Simulation summary

Al$_{6}$NP$_{4}$As (No. 156) was studied in TM, where its calculated smallest direct gap equals 0.339 eV.
V2InGe (P4/mmm) was studied in DFT-PBEsol, where its density equals 7.667 g/cm³, its mean distance to the nearest neighbour equals 2.523 Å, its lattice constant a equals 3.249 Å, its lattice constant c equals 5.938 Å and its mean distance from the V site to its 12 nearest neighbours equals 2.837 Å.
Within DFT-HSE06, Mg4CuGa (I422) (at 8 GPa) is found to have a density of states within about 0.2 eV of the Fermi level of 0.310 states/eV per atom.
Zr$_{2}$HfSi$_{2}$ (No. 156) was studied in DFT-r2SCAN, where its volume equals 21.8 Å³/atom.
Within DFT-r2SCAN, TaMnPd6 (P4/mmm) (at 15 GPa) is found to have a volume of 14.1 Å³/atom.
Cd$_{2}$Au$_{2}$La (No. 139) (same cell size and shape as LaAu$_{2}$Zn$_{2}$) was studied in DFT-PBEsol, where its density of states within about 0.2 eV of the Fermi level equals 0.528 states/eV per atom.
Lu3O (P63/mcm) (on the lattice of Sc3O) was studied in DFT (LDA), where its density of states within about 0.2 eV of the Fermi level equals 0.816 states/eV per atom.
Within DFT-PBEsol, Ni$_{3}$C (No. 182) is found to have a formation energy of 0.02 eV/atom. Measurements on Ni3C (R-3c) find a formation enthalpy of 38.49 kJ/mol, or 0.09974 eV/atom (298 K).
Within DFT-PBEsol, ZnGeSe (No. 156) is found to have a formation energy of -0.06 eV/atom.
Al$_{2}$In$_{3}$As$_{5}$ (No. 12) was studied in DFT-r2SCAN, where its density of states within about 0.2 eV of the Fermi level equals 0.453 states/eV per atom.
Within PET-OMat-S (machine-learned potential), Au$_{2}$AgPd$_{4}$ (No. 5) (Imm2 ordering) is found to have an energy relative to the C2/c order of 4.402 meV/atom.
Within DFT-HSE06, Ti4InN2S (P-6m2) (+2.4% biaxial strain in the (11-20) plane) is found to have a calculated band gap of 0.00 eV.
Mg$_{3}$Cd$_{3}$Se$_{2}$Te$_{4}$ (No. 8) was studied in DFT-PBEsol, where its lattice constant a equals 16.54 Å, its lattice constant b equals 4.484 Å, its lattice constant c equals 10.63 Å, its density equals 4.719 g/cm³, its mean distance to the nearest neighbour equals 2.678 Å and its β of the conventional cell equals 105.6 °.
LiAlSe2 (Cm, monoclinic) was studied in DFT-HSE06, where its median energy of the optical transitions equals 7.183 eV and its energy relative to the I-42d order equals 133.9 meV/atom.
Within DFT-PBEsol, Al$_{4}$Nb$_{2}$Y (No. 139) is found to have a lowest optical phonon at the zone centre (negative if imaginary) of 129.9 cm⁻¹.
AlIn$_{2}$P$_{2}$As (No. 156) (-1.6% (0001) biaxial strain) was studied in TASK, where its calculated smallest direct gap equals 1.737 eV.
Within DFT-PBEsol, W$_{2}$Hf$_{2}$N$_{3}$ (No. 44) (-2% (010) biaxial strain) is found to have a density of states within about 0.2 eV of the Fermi level of 0.445 states/eV per atom, an energy relative to the unstrained cell of 23.14 meV/atom and a mean in-plane stress, positive in tension of -16.47 GPa.
Within mBEEF, Co$_{3}$Pt$_{2}$Si$_{4}$ (No. 156) is found to have a calculated band gap of 0.00 eV.
Within PBEsol+DMFT, Ag$_{14}$NiCo (No. 65) is found to have a largest lasting moment of a d shell in the paramagnet of 1.839 μB and a largest instantaneous moment of a d shell of 1.934 μB.
Within DD-RSH-CAM, AlSiSbN$_{4}$ (No. 146) is found to have a calculated smallest direct gap of 4.241 eV.
Within PET-OMAD-S (machine-learned potential), PtSnS$_{3}$Te (No. 156) (remark: doubtful: it includes the strain energy of another functional's geometry) is found to have a formation energy of -0.29 eV/atom.
LaAg7O12 (Im-3) was studied in MACE-MPA-0 (machine-learned potential), where its formation energy equals -0.55 eV/atom.
Within rev-vdW-DF2, CoTaTe$_{2}$ (No. 14) (at 4.5 gigapascals) is found to have a density of states within about 0.4 eV of the Fermi level of 0.744 states/eV per atom.
Within TPSS, Zn$_{5}$PbS$_{4}$Se$_{2}$ (No. 156) (remark: doubtful: it includes the strain energy of another functional's geometry) is found to have a formation energy of -0.65 eV/atom.
Within DFT-r2SCAN, CoTeMoO$_{6}$ (No. 18) (remark: not the ground state) is found to have a net magnetic moment of 0.33 μB/atom.
PtCoFe$_{2}$ (No. 139) was studied in PBEsol+DMFT, where its calculated band gap equals 0.00 eV.
Within SevenNet-l3i5 (machine-learned potential), RhGe (No. 216) is found to have a formation energy of 0.10 eV/atom. In experiments on RhGe (Pnma), the formation enthalpy is -110 kJ/mol (by direct synthesis calorimetry).
CuPd$_{5}$ (No. 65) was studied in DFT-r2SCAN, where its longest distance from Cu to its first shell of neighbours equals 2.729 Å.
TiBr$_{2}$I$_{2}$ (No. 65) (+3.6% shear, axes [001] and [100]) was studied in vdW-DF2 (remark: doubtful: the gap is so narrow that the bands may be inverted), where its mean electron effective mass equals 0.52 m_e.
GaAlCu$_{2}$Se$_{4}$ (No. 82) was studied in DFT-HSE06, where its calculated band gap equals 1.82 eV. Measurements on CuAl0.5Ga0.5Se2 (alloy) find a band gap of 2.21 eV (single crystal, 10 K, from A exciton series, wavelength-modulated reflectivity).
Within Stillinger-Weber (force field), HgCd$_{3}$S$_{2}$Se$_{2}$ (No. 160) (+1.6% (11-20) biaxial strain) is found to have a volume of 26.8 Å³/atom.
C$_{4}$H$_{12}$Br$_{4}$FeP (No. 216) was studied in r²SCAN+D3(BJ), where its largest spin moment on one atom equals 3.860 μB.